Calculated properties

## Na3Cl2Br (Immm)
PET-OMat-S+D3(BJ) (machine-learned potential) results
remark: without LO-TO splitting
highest-frequency Γ mode without LO–TO splitting: 200 cm-1

## CuLa<sub>2</sub>S<sub>4</sub> (I4/mmm)
PBE+D3(BJ) results
cell volume per atom: 21.3 Å³ per atom
experimental value: CuLa2S4 (P21/c): volume = 21.90 Å³/atom (diffraction)